We ran DFT-PBEsol on LaTeCl in P4/nmm and found that its atomic volume is 27 Å³ per atom.

We ran DFT-HSE06 on a neutral Sn-on-Ti antisite in cubic H1 Sn1 Ti3 in Pm-3m (periodic cell with 35 atoms) and found that its electronic DOS in a window of about ±0.4 eV centered on the Fermi energy is 0.580 states/eV per atom.

When a neutral Ag monovacancy in rhombohedral Ag1 Mg4 Pd2 Rh1 in R-3m (periodic cell with 32 atoms) is calculated with DFT-HSE06, the electronic DOS in a window of about ±0.4 eV centered on the Fermi energy is 0.331 states/eV per atom.

When W substituting for Cr in CrMnRh4Al2 in P4/mmm (1 in 4) is calculated with N12 (remark: doubtful: it includes the strain energy of another functional's geometry), the substitution energy is 0.3 eV.

When the (11-20) facet of rhombohedral Ni1 Pd2 Sn4 in R-3m (10.5 Å thick) is calculated with DFT-HSE06 (remark: doubtful: it includes the strain energy of another functional's geometry), the surface formation energy is 0.9 J/m^2.

We ran DFT-PBEsol on orthorhombic Al1 C2 Ti4 Zn1 in Amm2 and found that its electronic DOS in a window of about ±0.4 eV centered on the Fermi energy is 0.594 states/eV per atom.

We ran PET-MAD-S 1.6 (machine-learned potential) on fluorite-type PtSn2 and found that its bulk modulus K is 78 GPa.

When Cu substituting for Mo in rhombohedral Mo3 Se4 in R-3 (1 of 12 replaced) is calculated with DFT-r2SCAN, the unit-cell edge length a is 9.707 angstrom, the unit cell dimension c is 11.15 angstrom, the average nearest-neighbor distance at the 9-coordinate dopant site is 2.658 angstrom and the relative change in mean atomic volume is -2.705 %.

We ran DFT (LDA) on the (101) facet of tetragonal ordered Ti2Ge0.5Si0.5 in P4/mcc (5.8 Å thick) and found that its electronic DOS in a window of about ±0.2 eV centered on the Fermi energy is 1.153 states/eV per atom.

When the (010) facet of orthorhombic As1 Co1 Mg1 in Pnma (9.8 Å thick) is calculated with PET-OMat-S (machine-learned potential), the surface formation energy is 1.0 J/m^2.

We ran DFT-r2SCAN on neutral interstitial Y in tetragonal La2 O1 Y2 in P4/mmm (periodic cell with 30 atoms) and found that its maximum host-atom displacement Δr_max is 0.553 angstrom.

We ran DFT-r2SCAN on rhombohedral Ba1 Ge2 Ni1 in R-3m and found that its unit-cell edge length a is 4.082 angstrom, its unit cell dimension c is 18.32 angstrom, its D_calc is 6.433 g cm⁻³, its nearest-neighbor distance averaged over all atoms is 2.677 angstrom and its minimum nearest-neighbour distance is 2.465 angstrom.

We ran DFT-PBEsol on Cl substituting for Se (site 5 of 6) in triclinic P2 Rb2 Se6 Zn1 in P-1 (1 of 24 replaced) and found that its net spin magnetic moment per cell is 1 μ_B and its maximum local spin moment is 0.203 μ_B.

We ran DFT-r2SCAN on the (11-20) surface of ZrNb2WN4 in P3m1 (5.9 Å film) and found that its workfunction is 3.8 eV.

We ran DFT-HSE06 on the (100) facet of tetragonal Ag1 Al2 Zr2 in P4/mbm (13.2 Å thick) and found that its calculated bandgap is 0.0 eV.

Experiment gives PbSe0.5Te0.5 (alloy, Fm-3m) a band gap of 0.3 eV (300 K, optical gap). When orthorhombic ordered PbSe0.5Te0.5 in Imma is calculated with DFT-HSE06, the calculated largest spacing between adjacent energy levels near the Fermi level is 0.594 eV and the calculated highest occupied to lowest unoccupied eigenvalue gap is 0.594 eV.

When triclinic Ag5 In4 in P-1 is calculated with PET-OMAD-S (machine-learned potential) (remark: doubtful; without LO-TO splitting), the ω_max(Γ) is 149 cm^-1.

We ran r2SCAN+rVV10 on Co substituting for Ni in Heusler LiNi2Ge (1 of 16 replaced) and found that its electronic DOS in a window of about ±0.4 eV centered on the Fermi energy is 0.572 states/eV per atom.

We ran r2SCAN+D3(BJ) on N substituting for O (site 15 of 15) in orthorhombic Al10 Ge2 O19 in Cmc2_1 (1 of 38 replaced) and found that its net spin magnetic moment per cell is 1 μ_B and its maximum local spin moment is 0.630 μ_B.

We ran DFT-r2SCAN on orthorhombic Co1 Cr1 Fe1 O4 in Imma (remark: not the ground state) and found that its unit-cell edge length a is 5.868 angstrom, its lattice constant b is 5.922 angstrom and its unit cell dimension c is 8.425 angstrom.

When Sr3Cu2O5 in Immm is calculated with DFT-PBEsol (remark: without LO-TO splitting), the ω_max(Γ) is 522 cm^-1.

We ran DFT-PBEsol on orthorhombic Co3 Nb4 Rh1 in Fmm2 (remark: doubtful: the cell and its end members may not have kept one structure) and found that its formation energy referenced to the Pmma phases of NbRh and NbCo is 30.16 meV per atom.

When orthorhombic Hg1 La2 Pd4 Zn3 in C222 is calculated with MACE-MPA-0 (machine-learned potential), the atomic volume is 21 Å³ per atom.

When a 2D form of trigonal Ag1 Nb1 S4 Ta1 in P3m1 (2-layer) is calculated with DFT (LDA), the electronic DOS in a window of about ±0.2 eV centered on the Fermi energy is 0.406 states/eV per atom.